When Hf<sub>2</sub>SnGeO<sub>8</sub> (Pm) is calculated with SCAN (remark: doubtful: it includes the strain energy of another functional's geometry), the energy of formation is -2.75 eV per atom. We ran PET-OMAD-S+D3(BJ) (machine-learned potential) on Al<sub>4</sub>Te<sub>2</sub>SeS (P3m1) and found that its energy of formation is -0.42 eV per atom. When Ga2AlAs3 (Imm2) is calculated with rev-vdW-DF2 (remark: doubtful: it includes the strain energy of another functional's geometry), the energy of formation is -0.37 eV per atom. When GaAlS3 (Cm) is calculated with PBE+D3(BJ) (remark: doubtful: it includes the strain energy of another functional's geometry), the energy of formation is -0.98 eV per atom. When Y<sub>2</sub>Pd<sub>2</sub>Pb (P4/mbm) is calculated with r2SCAN meta-GGA, the energy of formation is -0.92 eV per atom. Experiment gives BiSBr (Pnma) a formation enthalpy of -168.2 kJ/mol (powder, 298 K, decomposition pressure measurements). We ran PBE+D4 on demicheleite-(Br) (BiSBr) (remark: doubtful: it includes the strain energy of another functional's geometry) and found that its energy of formation is -0.76 eV per atom. We ran DFT-LDA on In<sub>2</sub>GaN<sub>3</sub> (P3m1) and found that its energy of formation is -0.33 eV per atom. When AlInGa2Sb4 (Cm) is calculated with revPBE (remark: doubtful: it includes the strain energy of another functional's geometry), the energy of formation is -0.14 eV per atom. When a freestanding sheet of SnSb<sub>2</sub>Te<sub>4</sub> (R-3m) (1L) is calculated with PET-OMAD-S (machine-learned potential) (remark: doubtful: it includes the strain energy of another functional's geometry), the energy of formation is -0.14 eV per atom. We ran GGA-PBEsol on FePtGeSi (P2<sub>1</sub>) (remark: doubtful: it includes the strain energy of another functional's geometry) and found that its energy of formation is -0.33 eV per atom. When Hf<sub>2</sub>SiGeO<sub>8</sub> (C222) is calculated with SevenNet-l3i5 (machine-learned potential), the energy of formation is -2.68 eV per atom. When AuIn<sub>2</sub>Sb<sub>2</sub> (P2/c) is calculated with GGA-PBEsol, the energy of formation is -0.06 eV per atom. As measured, HfTiO4 (orthorhombic alpha-PbO2 type, disordered, Pbcn) has a formation enthalpy of -3.513 eV/atom (powder, 298 K, oxide-melt solution calorimetry with tabulated oxide enthalpies). When HfTiO<sub>4</sub> (Pmmm) is calculated with GGA-PBEsol, the energy of formation is -3.31 eV per atom. We ran SevenNet-0 (machine-learned potential) on Rb<sub>2</sub>Bi<sub>2</sub>Al<sub>2</sub>O<sub>7</sub> (P-3m1) and found that its energy of formation is -2.06 eV per atom. When a freestanding sheet of CdSiSeTe<sub>2</sub> (R3m) (1L) is calculated with rev-vdW-DF2, the energy of formation is -0.03 eV per atom. When a freestanding sheet of Pt<sub>2</sub>Se<sub>3</sub>Te (P3m1) (1L) is calculated with SevenNet-0 (machine-learned potential) (remark: doubtful: it includes the strain energy of another functional's geometry), the energy of formation is -0.39 eV per atom. We ran GGA-PBE on Hf<sub>3</sub>Zr<sub>2</sub>Sn (Pmm2) (remark: doubtful: it includes the strain energy of another functional's geometry) and found that its energy of formation is -0.12 eV per atom. We ran SevenNet-l3i5 (machine-learned potential) on Sn4S5Te3 (Cm) and found that its energy of formation is -0.24 eV per atom. We ran GGA-PBE on Mn<sub>9</sub>AgIr<sub>2</sub>N<sub>3</sub> (P-3m1) and found that its energy of formation is -0.17 eV per atom. We ran GGA-PBE on BaSrHf2O6 (Cmmm) and found that its energy of formation is -3.39 eV per atom. When HfTiSe<sub>2</sub>Te<sub>2</sub> (Pm) is calculated with rev-vdW-DF2, the energy of formation is -1.00 eV per atom. We ran GGA-PBE on RuIr<sub>3</sub>O<sub>8</sub> (Cmmm) and found that its energy of formation is -0.85 eV per atom. When Be<sub>3</sub>ZnSTe<sub>3</sub> (R3m) is calculated with RPBE, the energy of formation is -0.34 eV per atom. When cubic CsSnCl<sub>3</sub> (Pm-3m) is calculated with revTPSS (remark: doubtful: it includes the strain energy of another functional's geometry), the energy of formation is -1.49 eV per atom.